First-principles data

With PET-OMAD-S (machine-learned potential), we obtain for RuTa (P4/mmm) a mean atomic volume of 15 Å³ per atom. In experiments on it, the volume is 15.96 Å³/atom (diffraction).

Calculations on ordered Mn2Ga0.5Al0.5B2 (Cmmm) (-1% biaxial strain parallel to (010)) with GGA-PBEsol yield an a-axis length of 2.852 Å, a unit cell dimension b of 11.21 Å, a c lattice constant of 5.563 Å, a density of 6.714 g cm⁻³, an average nearest-neighbor distance of 1.994 Å and a shortest Mn nearest-neighbour distance of 2.097 Å.

Calculations on HgTe (mercury telluride) (P63mc) with PET-MAD-S 1.6 (machine-learned potential) (remark: without LO-TO splitting) yield an ω_max(Γ) of 138 cm-1. In the lab, HgTe (zinc blende, F-43m) shows a highest zone-centre phonon of 116 cm⁻¹ (film, 1.5 K, resonant Raman scattering).

Calculations on AuCrV2 (P4/mmm) with MACE-MPA-0 (machine-learned potential) (remark: doubtful: it relaxed to a cell whose proportions differ from the given one's by over 8%) yield a lowest optical phonon frequency at Γ (imaginary shown as negative) of 60.61 cm-1.

With SevenNet-0 (machine-learned potential), we obtain for Zn3S2Te (P3m1) a Voigt–Reuss–Hill shear modulus of 20.18 GPa, a modulus of elasticity (Hill average) of 54.49 GPa, an elastic modulus C11 of 91.19 GPa, an elastic modulus C12 of 47.71 GPa, an elastic modulus C13 of 41.46 GPa and an elastic modulus C33 of 102.3 GPa.

With DFT-LDA, we obtain for ordered In0.5Ga0.25Al0.25N (Pc) (biaxially strained by +1.6% in the (001) plane, cell otherwise fixed) a computed minimum direct band gap of 0.791 eV.

With GGA-PBEsol, we obtain for H3O3Sc (P63/m) a computed minimum direct band gap of 4.334 eV.

With GGA-PBE, we obtain for GeNiPt3Si3 (Pm) (under 4 GPa pressure) an electronic density of states near the Fermi level (within about 0.2 eV) of 0.273 states/eV per atom.

With GGA-PBEsol, we obtain for ordered Ga0.6Al0.4N (Imm2) a mean atomic volume of 11 Å³ per atom.

With MACE-MPA-0 (machine-learned potential), we obtain for Fe3GeMn6Si2 (P-3m1) (-0.75% biaxial strain parallel to (0001)) an E(ε) − E(0) of 1.257 meV/atom and an average of the two in-plane principal stresses (tension taken as positive) of -2.380 GPa.

Calculations on Li3Bi (lithium bismuthide) (P63/mmc) (under uniaxial strain of -2.4% in the [0001] direction) with GGA-PBE (remark: doubtful) yield an ε(0) of 14.

With revPBE, we obtain for Fe3Co2Pt (Cmmm) a total magnetic moment per atom of 2.1 Bohr magnetons per atom.

Calculations on a nanosheet of PtSnTe4 with HSE03 (remark: doubtful: the gap is so narrow that the bands may be crossed or inverted) yield a computed minimum direct band gap of 0.733 eV.

With SevenNet-0 (machine-learned potential), we obtain for TaTe8W (P422) (under uniaxial strain of -1.5% in the [001] direction) (remark: doubtful: it relaxed to a cell whose proportions differ from the given one's by over 8%) an E(ε) − E(0) of 0.390 meV/atom and a uniaxial stress (tension positive) of -0.254 GPa.

With GGA-PBE, we obtain for ordered PtGe0.5Si0.5 (Pmc21) (biaxially strained by +1.5% in the (001) plane, cell otherwise fixed) an average nearest-neighbor distance of 2.460 Å, a shortest Pt nearest-neighbour distance of 2.409 Å and a d_max from Pt to its first coordination shell of 3.046 Å.

With DFT-LDA, we obtain for Al3O6Y (R3) (under uniaxial strain of -2.4% in the [0001] direction) an E(ε) − E(0) of 5.033 meV/atom and a uniaxial stress (tension positive) of -7.218 GPa.